{"formula": "LaRhSiN", "sg": "P4/nmm", "xc": "r²SCAN", "volume [Å³ per atom]": 16.4}
{"formula": "orthorhombic Be2 S1 Te3 Zn2", "sg": "Pmm2, #25", "xc": "PET-MAD-S 1.6 (machine-learned potential)", "shear modulus (Hill average) [GPa]": 34.32, "Young's modulus (Hill average) [GPa]": 85.78, "Poisson's ratio (Hill average)": 0.250, "longitudinal speed of sound in a polycrystal [km/s]": 4.515, "transverse speed of sound in a polycrystal [km/s]": 2.608, "elastic Debye temperature [K]": 302.3}
{"formula": "rhombohedral Te8 Tl3 Y3 Zr1", "sg": "R-3m, #166", "xc": "HSE06", "calculated band gap [eV]": 0.72}
{"formula": "α-ZnP2", "sg": "P43212", "case": "-0.75% uniaxial strain along [001]", "lab value": "unstrained ZnP2 (P41212): refractive index 3.28 (single crystal, at 632.8 nm, in the basal plane, 293 K)", "xc": "r²SCAN", "lowest optical phonon at the zone centre (negative if imaginary) [cm⁻¹]": 60.20, "mean electronic relative permittivity": 9.021, "long-wavelength refractive index (mean over directions)": 3.003}
{"formula": "orthorhombic Ca3 Cu1 Mn1 O5", "sg": "Imm2, #44", "xc": "HSE06", "volume [Å³ per atom]": 12.3}
{"formula": "CuNb2Sb3", "sg": "P-4m2", "xc": "r²SCAN", "bulk modulus [GPa]": 128}
{"formula": "cubic Nb1 W1", "sg": "Fd-3m, #227", "xc": "PET-OMat-S (machine-learned potential)", "volume [Å³ per atom]": 17.1}
{"formula": "rutile SnO2", "case": "(100) plane strained biaxially by +2%, remaining dimensions unchanged", "xc": "optB88-vdW", "energy relative to the unstrained cell [meV/atom]": 12.67, "mean in-plane stress, positive in tension [GPa]": 8.089}
{"formula": "hcp Cd", "sg": "P63/mmc, #194", "lab value": "volume 21.59 Å³/atom (diffraction)", "xc": "LDA", "volume [Å³ per atom]": 20.0}
{"formula": "rhombohedral Li2 Na1 P1", "sg": "R3m, #160", "xc": "r²SCAN", "volume [Å³ per atom]": 19.2}
{"formula": "hexagonal Al3 Co2 Sr1", "sg": "P6/mmm, #191", "xc": "HSE06", "calculated band gap [eV]": 0.00}
{"formula": "hexagonal Ag2 Al3 Au1 Zr3", "sg": "P-62m, #189", "xc": "vdW-DF-cx", "formation energy [eV per atom]": -0.36}
{"formula": "rhombohedral Mg3 S2 Te2 Zn1", "sg": "R3m, #160", "xc": "PBEsol", "calculated smallest direct gap [eV]": 1.375}
{"formula": "TiTa2V3C3", "sg": "P3m1", "xc": "r²SCAN", "lattice constant a [Å]": 2.992, "lattice constant c [Å]": 14.16, "density [g/cm³]": 9.055, "mean distance to the nearest neighbour [Å]": 2.079}
{"formula": "tetragonal Cu2 Fe1 In1 Se4", "sg": "I-42m, #121", "xc": "PBEsol+DMFT", "largest lasting moment of a d shell in the paramagnet [μB]": 3.190, "largest instantaneous moment of a d shell [μB]": 3.289}
{"formula": "monoclinic Fe1 Rb1 Se2", "sg": "C2/c, #15", "case": "biaxial ε_∥ = +1.6%, (010) plane", "xc": "MACE-MPA-0 (machine-learned potential)", "volume [Å³ per atom]": 29.3}
{"formula": "In2GaAlSb4", "sg": "Pmm2", "xc": "PBEsol", "elastic Debye temperature [K]": 219.4}
{"formula": "monoclinic Bi2 In3 O14 Y3", "sg": "C2, #5", "xc": "HSE06", "calculated band gap [eV]": 2.42}
{"formula": "L12 HfIr3", "case": "shear strain of +1.5% between the [001] and [110] directions", "xc": "TPSS", "calculated band gap [eV]": 0.00}
{"formula": "tetragonal ordered In0.5Al0.5Sb", "sg": "P-4m2, #115", "case": "biaxial ε_∥ = +1%, (001) plane", "xc": "HSE06", "calculated smallest direct gap [eV]": 1.109}
{"formula": "orthorhombic Ca1 Cl2", "sg": "Pbcn, #60", "lab value": "Ca1 Cl2 (Pnnm): band gap 10.5 eV (single crystal, XPS and quantum yield)", "xc": "HSE06", "calculated band gap [eV]": 6.99}
{"formula": "CdSiPBi", "sg": "I212121", "xc": "AM05", "volume [Å³ per atom]": 26.5}
{"formula": "orthorhombic ordered Mg0.75Hg0.25O", "sg": "Imm2, #44", "xc": "PBEsol", "remark": "doubtful", "mean electronic relative permittivity": 4.335, "long-wavelength refractive index (mean over directions)": 2.082}
{"formula": "monoclinic Co3 Rh1 Ru2 Ta2", "sg": "C2/m, #12", "xc": "r²SCAN", "lattice constant a [Å]": 9.132, "lattice constant b [Å]": 5.325, "lattice constant c [Å]": 5.304, "density [g/cm³]": 13.24, "mean distance to the nearest neighbour [Å]": 2.643, "β of the conventional cell [°]": 124.8}
{"formula": "cubic Co1 In1 Pd1 Sc1", "sg": "F-43m, #216", "xc": "rSCAN", "net magnetic moment [μB per atom]": 0.30}
{"formula": "tetragonal Ba1 Ge2 Rh1 Sn1", "sg": "I4mm, #107", "xc": "MACE-MPA-0 (machine-learned potential)", "formation energy [eV per atom]": -0.56}
{"formula": "ScSbSe", "sg": "P4/nmm", "case": "+4.5% uniaxial strain along [001]", "xc": "HISS+SOC", "remark": "doubtful", "energy relative to the unstrained cell [meV/atom]": 15.43}
{"formula": "SrSnO3", "sg": "Imma", "case": "+2.25% shear strain between [001] and [100]", "xc": "PBEsol", "lowest optical phonon at the zone centre (negative if imaginary) [cm⁻¹]": 81.52, "mean electronic relative permittivity": 4.472, "long-wavelength refractive index (mean over directions)": 2.115}
{"formula": "trigonal Ge7 Si1 Sn4", "sg": "P3m1, #156", "case": "biaxial ε_∥ = -3%, (0001) plane", "xc": "PBEsol", "volume [Å³ per atom]": 25.1}
{"formula": "monoclinic C3 S1 Se2 Y6", "sg": "C2/m, #12", "case": "under 3 GPa pressure", "xc": "MACE-MPA-0 (machine-learned potential)", "lowest optical phonon at the zone centre (negative if imaginary) [cm⁻¹]": 116.5}
{"formula": "orthorhombic Hf1 Ni1 Si3 Zr1", "sg": "Amm2, #38", "xc": "HSE06", "volume [Å³ per atom]": 16.2}
{"formula": "LuCoH6", "sg": "R-3m", "xc": "PBEsol", "volume [Å³ per atom]": 6.7}